With r2SCAN+rVV10, we obtain for YbSc$_2$ZrS$_6$ (C2/m) (remark: the magnetic order is undecided) a largest atomic moment of 0.16 μB, a magnetisation of 0.00 T, a size of the spin polarisation at Fermi level of 52 % and a lead of parallel spins over the best other order of 1 meV per magnetic atom.
With DFT (r2SCAN), we obtain for Th$_3$PaAl$_8$ (P6/mmm) (remark: the magnetic order is undecided) a largest atomic moment of 0.92 μB, a magnetisation of 0.04 T, a size of the spin polarisation at Fermi level of 16 % and a lead of parallel spins over the best other order of 1 meV per magnetic atom.
With r2SCAN+U, we obtain for MnTi$_2$O$_6$ (Pnnm) a largest atomic moment of 2.62 μB, a magnetisation of 0.00 T and a lead of parallel spins over the best other order of -2 meV per magnetic atom.
With DFT (r2SCAN), we obtain for Ti$_4$SiBi$_2$ (I4/mcm) (remark: the magnetic order is undecided) a largest atomic moment of 0.46 μB, a magnetisation of 0.00 T, a size of the spin polarisation at Fermi level of 0.00 % and a lead of parallel spins over the best other order of -8 meV per magnetic atom.
With DFT (r2SCAN), we obtain for Y16CuSi11 (P-4) (remark: the magnetic order is undecided) a largest atomic moment of 0.11 μB, a magnetisation of 0.03 T and a size of the spin polarisation at Fermi level of 36 %.
With r2SCAN+U, we obtain for KCu$_3$Ni$_3$Ga(P$_2$O$_7$)$_4$ (P2) a largest atomic moment of 1.73 μB, a magnetisation of 0.02 T and a lead of parallel spins over the best other order of -7 meV per magnetic atom.
With DFT (r2SCAN), we obtain for UOs2SiC (Cmcm) a largest atomic moment of 1.96 μB, a magnetisation of 0.00 T, a size of the spin polarisation at Fermi level of 0.00 % and a lead of parallel spins over the best other order of -32 meV per magnetic atom.
Calculations on Lu$_3$Y$_4$Pd$_4$ (I4/mmm) with DFT (r2SCAN) yield a largest atomic moment of 0.11 μB, a magnetisation of 0.00 T, a size of the spin polarisation at Fermi level of 0.00 % and a lead of parallel spins over the best other order of -54 meV per magnetic atom.
Calculations on Ni$_3$Pd (I4/mmm) with DFT (r2SCAN) yield a largest atomic moment of 0.88 μB, a magnetisation of 0.67 T, a size of the spin polarisation at Fermi level of 78 % and a lead of parallel spins over the best other order of 85 meV per magnetic atom. Experimentally, Ni0.75Pd0.25 (alloy, Fm-3m) has a saturation moment per atom of 0.59 μB.
With DFT (r2SCAN), we obtain for Co$_2$NiAl$_3$ (P$\bar{3}$m1) a largest atomic moment of 0.83 μB, a magnetisation of 0.26 T, a size of the spin polarisation at Fermi level of 38 % and a lead of parallel spins over the best other order of 22 meV per magnetic atom.
With r2SCAN+rVV10, we obtain for NiPd$_2$Au$_2$ (I4/mmm) a largest atomic moment of 1.10 μB, a magnetisation of 0.00 T, a size of the spin polarisation at Fermi level of 0.00 % and a lead of parallel spins over the best other order of -8 meV per magnetic atom.
With DFT (r2SCAN), we obtain for FeAsO$_4$ (C222$_1$) a largest atomic moment of 3.74 μB, a magnetisation of 0.00 T and a lead of parallel spins over the best other order of -25.3 meV per magnetic atom. In the lab, FeAsO4 (P21/c) shows an ordered moment of 4.01 μB (for Fe, 4.2 K, time-of-flight neutron powder diffraction).